Computed values

cubic Mg4TeSe3 (space group Pm-3m) / rSCAN / computed band gap 1.81 eV
monoclinic ScAl3N4 (space group Pm), +3% biaxial strain in the (100) plane, other dimensions held / r2SCAN / mean distance to the nearest neighbour 1.933 Å / shortest distance from N to its first shell of neighbours 1.881 Å / longest distance from N to its first shell of neighbours 2.185 Å
chalcopyrite MgSiP2, +3% uniaxial strain along [100] / r2SCAN (remark: without LO-TO splitting) / highest zone-center phonon frequency 482 cm⁻¹
D019 WCo3 / PBEsol+DMFT / computed band gap 0.00 eV
monoclinic SrCaGe2Se4 (space group P2/m), -2.4% biaxial strain in the (001) plane / PBEsol / static dielectric constant 40.0
tetragonal FeS (space group P4/nmm), +2% uniaxial strain along [100] / r²SCAN-L / density of states within about 0.2 eV of the Fermi level 0.483 states/eV per atom / mean Fermi velocity 3.275 10⁵ m/s
C15 LaRu2 (space group Fd-3m) / optPBE-vdW / volume 19.3 Å³ per atom [expt.: volume = 19.05 Å³/atom (diffraction)]
hexagonal PdIn (space group P6_3/mmc) / HSEsol+SOC / lowest optical phonon at the zone centre (negative if imaginary) 127.3 cm⁻¹
monoclinic Sr3Ca5As4 (space group C2), +2.25% shear strain between [010] and [001] / PBEsol (remark: without LO-TO splitting) / highest zone-center phonon frequency 219 cm⁻¹
tetragonal Ti2Co3NiAl6 (space group I4mm), at 6 GPa / PBEsol / lowest optical phonon at the zone centre (negative if imaginary) 160.6 cm⁻¹
CoAgSn2 (space group P-3m1) / r2SCAN / formation energy 0.11 eV per atom
trigonal TlInRuH6 (space group P312) / HSE06 / lowest optical phonon at the zone centre (negative if imaginary) 20.94 cm⁻¹
cubic Mg6In2N (space group Fm-3m) / rev-vdW-DF2 / formation energy -0.29 eV per atom
rhombohedral BiAlO3 (space group R3c) / PBEsol / volume 11.0 Å³ per atom
trigonal CdBeZn2S4 (space group P3m1) / rMGGAC (remark: doubtful: the differences between the cells may be largely numerical noise or rounding) / computed smallest direct gap 2.887 eV
In3Ga3AlP7 (space group R3m) / BEEF-vdW (remark: doubtful: it includes the strain energy of another functional's geometry) / formation energy -0.33 eV per atom
orthorhombic Zr3Ti3Te4 (space group Amm2), +1% uniaxial strain along [100] / HSE06+D3(BJ) / volume 21.7 Å³ per atom
trigonal Co2SiGe2 (space group P-3m1) / LDA / formation energy -0.23 eV per atom
Sc3Hf2AlRh6 (space group Immm), -1.2% biaxial strain in the (010) plane / HSE06 / density of states within about 0.4 eV of the Fermi level 0.455 states/eV per atom / energy relative to the unstrained cell 1.595 meV/atom / mean in-plane stress, positive in tension 0.020 GPa
trigonal HfZrSnSe6 (space group P312), -1.5% biaxial strain in the (0001) plane / r²SCAN+D3(BJ) / lattice constant a 6.477 Å / lattice constant c 6.310 Å / density 6.246 g/cm³ / mean distance to the nearest neighbour 2.671 Å / shortest distance from Zr to its first shell of neighbours 2.687 Å / longest distance from Zr to its first shell of neighbours 2.687 Å
CsNaPH (space group P3m1), at 3 GPa / PBEsol+D4 / static dielectric constant 9.5
orthorhombic InAsO4 (space group Cmcm) / HSE06 / computed smallest direct gap 3.595 eV
orthorhombic Pd2Au (space group Immm) / r2SCAN / density 14.39 g/cm³ / mean distance to the nearest neighbour 2.806 Å / lattice constant a 2.814 Å / lattice constant b 3.977 Å / lattice constant c 8.450 Å / shortest distance from Au to another atom 2.808 Å
cubic W6IrAl (space group Pm-3) / PET-OMat-S (machine-learned potential) / longitudinal speed of sound in a polycrystal 5.103 km/s / transverse speed of sound in a polycrystal 2.809 km/s / elastic Debye temperature 371.8 K